Computed values

In₂La₂SeS₅ in Cm, no. 8 (at the lattice parameters of Y₂In₂SeS₅) was studied in rev-vdW-DF2, where its theoretical direct gap E_g,dir equals 0.867 eV. In the lab, Xe (Fm-3m) at ambient pressure shows a band gap of 9.3 eV (6 K, Wannier fit to the exciton series in reflectivity). Within HSEsol, Xe in P6₃/mmc, no. 194 (3 GPa) is found to have a theoretical direct gap E_g,dir of 7.386 eV and a directionally averaged hole effective mass (harmonic mean) of 0.964 m_e. AgCuIn2S4 in I-42m was studied in N12, where its theoretical direct gap E_g,dir equals 0.360 eV. Ag3GeF7 in R3m (+1.5% uniaxial strain along [11-20]) was studied in GW (G0W0@HSE06), where its theoretical direct gap E_g,dir equals 4.003 eV.